DFT results

Q: What does mBEEF give for PbCrS2 (P4/nmm)?
A: The net moment is 0.99 μB per atom.

Task: estimate the HSE result for Cs2SnF2Br2Cl2 (Fmmm) (remark: doubtful: two programs disagree under PBEsol).
Answer: lattice constant a 10.25 Å, lattice constant b 10.63 Å and lattice constant c 10.83 Å

Task: estimate the MACE-MPA-0 (machine-learned potential) result for Sc4RhLi2Ga (R-3m) (remark: without LO-TO splitting).
Answer: top optical phonon 323 cm⁻¹

Q: What does GGA-PBEsol give for LiAlSiGeO6 (P2)?
A: The hole mass (harmonic mean over directions) is 2.466 m_e.

Task: estimate the r²SCAN result for Ta11Cr (Cmmm) (under biaxial strain of +0.8% in the (001) plane).
Answer: longest distance from Cr to its first shell of neighbours 2.805 Å and strain normal to the (001) plane -0.960 %

Task: estimate the LDA result for MoAgPt (Cmmm).
Answer: density of states within about 0.2 eV of the Fermi level 0.780 states/eV per atom

Q: What does r2SCAN+D3(BJ) give for TiZrSe2Te2 (C2/m)?
A: The density of states within about 0.2 eV of the Fermi level is 0.232 states/eV per atom, the shear modulus (Hill average) is 21.83 GPa, the Young's modulus (Hill average) is 52.75 GPa and the Poisson's ratio (Hill average) is 0.208.

Task: estimate the DD-PBE0 result for HfTiO4 (hafnium titanate) (Cmmm).
Answer: calculated smallest direct gap 3.783 eV

Q: What does PET-OMat-S (machine-learned potential) give for VNi2Si3 (R3m)?
A: The volume is 13.5 Å³ per atom.

Task: estimate the PET-OMat-S (machine-learned potential) result for Zr4Co5Ag3Sn4 (P-43m).
Answer: energy of formation -0.19 eV per atom

Task: estimate the r2SCAN+D3(BJ) result for Mo2S2SeTe (P3m1) (under biaxial strain of -3% in the (0001) plane).
Answer: volume 19.2 Å³ per atom

Q: What does LDA+SOC give for WCo7 (I4/mmm)?
A: The density of states within about 0.2 eV of the Fermi level is 1.333 states/eV per atom, the largest spin moment on one atom is 1.422 μB and the largest orbital moment on one atom, in size is 0.066 μB.

Task: estimate the HSE result for Sc2ZrPd (P4/mmm).
Answer: density of states within about 0.2 eV of the Fermi level 0.705 states/eV per atom and mean Fermi velocity 4.278 10⁵ m/s

Q: What does HSE give for La2TaNbO8 (C2) (-0.8% biaxial strain in the (100) plane)?
A: The longest distance from O to its first shell of neighbours is 1.936 Å.

Task: estimate the r²SCAN result for Mg3Ni3P4 (P-43m).
Answer: calculated band gap 0.00 eV

Task: estimate the GW (G₀W₀@r2SCAN) result for C5H5ClIN (P21/m) (uniaxially strained by -0.75% along [001]).
Answer: calculated band gap 4.65 eV

Task: estimate the HSE06+D3(BJ) result for C3H20Cl2N2O5Pt (P-1) (under 1 GPa).
Answer: calculated smallest direct gap 3.762 eV

Task: estimate the r²SCAN result for rock-salt neptunium monobismuthide.
Answer: largest spin moment on one atom 3.914 μB
Experimentally, NpBi (Fm-3m) has an ordered moment of 2.42 μB (for Np).

Q: What does r²SCAN give for HfTi3Si2Ge2 (Pm) (uniaxially strained by +1.5% along [001])?
A: The density of states within about 0.2 eV of the Fermi level is 0.297 states/eV per atom, the energy relative to the unstrained cell is 1.757 meV/atom and the uniaxial stress, positive in tension is 2.383 GPa.

Q: What does GGA-PBEsol give for Pd4Ag3Sn2 (C2/m)?
A: The volume is 16.4 Å³ per atom.

Q: What does LDA give for LiH3O2 (C2/m) (under biaxial strain of +1.5% in the (001) plane) (remark: doubtful)?
A: The hole mass (harmonic mean over directions) is 2.788 m_e.

Task: estimate the GGA-PBEsol result for Fe2Co (P-3m1) (under biaxial strain of +1.2% in the (0001) plane).
Answer: density of states within about 0.2 eV of the Fermi level 0.685 states/eV per atom, mean Fermi velocity 3.987 10⁵ m/s, spin polarisation near the Fermi level -46.48 %, largest spin moment on one atom 2.522 μB, magnetocrystalline anisotropy (positive for an easy axis) 0.061 meV/atom and magnetocrystalline anisotropy per volume (positive for an easy axis) 0.875 MJ/m³

Q: What does vdW-DF-cx give for Ba2MnB2O6 (C2/m) (ferromagnetic (001) planes stacked antiferromagnetically)?
A: The largest spin moment on one atom is 4.550 μB.

Q: What does HSE give for Rb2SiSb2 (Ibam)?
A: The volume is 39.6 Å³ per atom.

Q: What does GGA-PBEsol give for Zr2GeAs3 (P-4m2)?
A: The bulk modulus is 120 GPa.

Task: estimate the HSE06+D3(BJ) result for C7H9N (Fdd2) (remark: doubtful).
Answer: hole mass (harmonic mean over directions) 7.205 m_e

Task: estimate the GGA-PBEsol result for Hf2SiGeO8 (I-4m2).
Answer: energy of formation -3.01 eV per atom

Task: estimate the r²SCAN result for MgCd2Zn2O5 (C2221).
Answer: reflectance at 589 nm 12.83 %, refractive index at 589 nm 2.034, extinction coefficient at 589 nm 0.358, refractive index at 193 nm 1.903, extinction coefficient at 193 nm 0.492 and onset of strong absorption (10 per μm) 2.702 eV

Q: What does r²SCAN give for Ti3Co2Ni (C2/c)?
A: The lattice constant a is 4.942 Å, the lattice constant b is 13.56 Å, the lattice constant c is 4.949 Å, the density is 6.697 g/cm³, the mean distance to the nearest neighbour is 2.446 Å and the β of the conventional cell is 106.7 °.

Q: What does mBEEF give for CrAu3 (I4/mmm)?
A: The net moment is 1.07 μB per atom.

Q: What does SevenNet-l3i5 (machine-learned potential) give for CoAgRu6 (P2/m)?
A: The shear modulus (Hill average) is 67.03 GPa, the Young's modulus (Hill average) is 183.6 GPa, the Poisson's ratio (Hill average) is 0.370, the longitudinal speed of sound in a polycrystal is 5.338 km/s, the transverse speed of sound in a polycrystal is 2.428 km/s and the elastic Debye temperature is 337.2 K.

Task: estimate the HSE result for CuAl2S3I (Cm) (+1.5% uniaxial strain along [100]).
Answer: lattice constant a 12.93 Å, lattice constant b 3.733 Å, lattice constant c 6.739 Å, density 3.534 g/cm³, mean distance to the nearest neighbour 2.309 Å and shortest distance from I to its first shell of neighbours 2.511 Å